Calculated properties

DFT (PBE) run on rhombohedral KBiO₂ (R3̄m) (remark: without LO-TO splitting) finished: highest zone-center phonon frequency = 383 cm-1
MACE-MPA-0+D3(BJ) (machine-learned potential) run on rhombohedral LaSc₂RuO₆ (R3) (remark: without LO-TO splitting) finished: highest zone-center phonon frequency = 588 cm-1
PBE+D3(BJ) run on Mg3SeTe2 (P3m1) (remark: without LO-TO splitting) finished: highest zone-center phonon frequency = 309 cm-1
PET-OMat-S (machine-learned potential) run on rhombohedral RhCo₃ (R3̄m) (remark: without LO-TO splitting) finished: highest zone-center phonon frequency = 253 cm-1
MACE-MPA-0 (machine-learned potential) run on alpha-W₂C (P3̄m1) (remark: without LO-TO splitting) finished: highest zone-center phonon frequency = 484 cm-1
PET-OMAD-S (machine-learned potential) run on Ag2GaAlS4 (I-4), +0.8% biaxial strain in the (001) plane (remark: without LO-TO splitting) finished: highest zone-center phonon frequency = 420 cm-1
PET-MAD-S 1.6 (machine-learned potential) run on hexagonal Hf₃Ru₃As₂P (P6̄) (remark: without LO-TO splitting) finished: highest zone-center phonon frequency = 344 cm-1
PET-OMat-S (machine-learned potential) run on monoclinic Fe₄PtNi₃ (C2/m) (remark: without LO-TO splitting) finished: highest zone-center phonon frequency = 286 cm-1
r2SCAN meta-GGA run on WMo3 (Cmmm), -1.5% uniaxial strain along [010] (remark: without LO-TO splitting) finished: highest zone-center phonon frequency = 264 cm-1
DFT (PBE) run on orthorhombic MgCd₂SSe₂ (Imm2), -2.4% biaxial strain parallel to (001) (remark: without LO-TO splitting) finished: highest zone-center phonon frequency = 321 cm-1
PET-OMat-S (machine-learned potential) run on tetragonal In₂AlSbAs₂ (I4̄m2), -2% biaxial strain parallel to (001) (remark: without LO-TO splitting) finished: highest zone-center phonon frequency = 329 cm-1
r2SCAN+rVV10 run on trigonal ordered Hf₀.₅Ti₀.₅S₂ (P3̄m1), uniaxially strained by +1.2% along [0001] (remark: without LO-TO splitting) finished: highest zone-center phonon frequency = 367 cm-1
DFT (PBE) run on zinc blende InAs (F4̄3m), -2% biaxial strain parallel to (001) (remark: without LO-TO splitting) finished: highest zone-center phonon frequency = 207 cm-1; vs measured: unstrained InAs (zinc blende, F-43m): highest zone-centre phonon 217.3 cm⁻¹ (300 K, Raman)
PET-OMAD-S+D3(BJ) (machine-learned potential) run on β-H₂CdO₂, -1.6% biaxial strain parallel to (0001) (remark: without LO-TO splitting) finished: highest zone-center phonon frequency = 3637 cm-1; vs measured: unstrained H2CdO2 (P-3m1): highest zone-centre phonon 3607 cm⁻¹ (powder, infrared absorption)
PET-OMAD-S (machine-learned potential) run on trigonal NbMoN₂ (P3̄m1) (remark: without LO-TO splitting) finished: highest zone-center phonon frequency = 585 cm-1
DFT (PBEsol) run on trigonal ordered Ga₀.₅Al₀.₅N (P3m1), (0001) biaxial strain, ε_∥ = +2%, ε_⊥ = 0 (remark: without LO-TO splitting) finished: highest zone-center phonon frequency = 673 cm-1
PBE+D3(BJ) run on β-GaS (P63/mmc) (remark: without LO-TO splitting) finished: highest zone-center phonon frequency = 368 cm-1; vs measured: highest zone-centre phonon 359.9 cm⁻¹ (β, 298 K, A1g mode, Raman)
SevenNet-l3i5 (machine-learned potential) run on cubic spinel ZnGa₂O₄ (remark: without LO-TO splitting) finished: highest zone-center phonon frequency = 646 cm-1; vs measured: highest zone-centre phonon 706 cm⁻¹ (powder, Raman)
PET-OMat-S+D3(BJ) (machine-learned potential) run on orthorhombic FeTeS (Pmn2₁), strained +4.5% in shear between [001] and [100] (remark: without LO-TO splitting) finished: highest zone-center phonon frequency = 355 cm-1
PET-MAD-S 1.6+D3(BJ) (machine-learned potential) run on monoclinic InSe (remark: without LO-TO splitting) finished: highest zone-center phonon frequency = 227 cm-1; vs measured: InSe (gamma (layered), R3m): highest zone-centre phonon 227 cm⁻¹ (Raman)
PET-OMat-S+D3(BJ) (machine-learned potential) run on rhombohedral Na₂HCl (R3̄m), +1% biaxial strain parallel to (101̄0) (remark: without LO-TO splitting) finished: highest zone-center phonon frequency = 683 cm-1
DFT (PBE) run on rhombohedral GaSc₃O₆ (R3̄), P = 12 GPa (remark: without LO-TO splitting) finished: highest zone-center phonon frequency = 698 cm-1
r2SCAN meta-GGA run on hexagonal Mg₄PCl₅ (P6̄2m) (remark: without LO-TO splitting) finished: highest zone-center phonon frequency = 383 cm-1
DFT (PBEsol) run on rhombohedral YAlO₃ (R3̄c) (remark: without LO-TO splitting) finished: highest zone-center phonon frequency = 763 cm-1
MACE-MPA-0 (machine-learned potential) run on orthorhombic MgZn₂HgSe₄ (Pmm2), (001) biaxial strain, ε_∥ = +1%, ε_⊥ = 0 (remark: without LO-TO splitting) finished: highest zone-center phonon frequency = 271 cm-1
DFT (PBE) run on SnSiGe2 (P3m1), +2% biaxial strain in the (0001) plane (remark: without LO-TO splitting) finished: highest zone-center phonon frequency = 336 cm-1
DFT (PBEsol) run on 2H-Ag (remark: without LO-TO splitting) finished: highest zone-center phonon frequency = 196 cm-1
r2SCAN meta-GGA run on rhombohedral AlBN₂ (R3m) (remark: without LO-TO splitting) finished: highest zone-center phonon frequency = 1025 cm-1
DFT (PBE) run on 2H-LiNbS₂, uniaxially strained by -3.6% along [112̄0] (remark: without LO-TO splitting) finished: highest zone-center phonon frequency = 450 cm-1
GFN1-xTB (tight binding) run on orthorhombic Ge₇C₃ (Imm2) (remark: without LO-TO splitting) finished: highest zone-center phonon frequency = 563 cm-1
MACE-MPA-0 (machine-learned potential) run on trigonal Al₂YScO₆ (P3m1) (remark: without LO-TO splitting) finished: highest zone-center phonon frequency = 660 cm-1
MACE-MPA-0 (machine-learned potential) run on tetragonal Sr₂ScNbO₆ (P4/mmm) (remark: without LO-TO splitting) finished: highest zone-center phonon frequency = 759 cm-1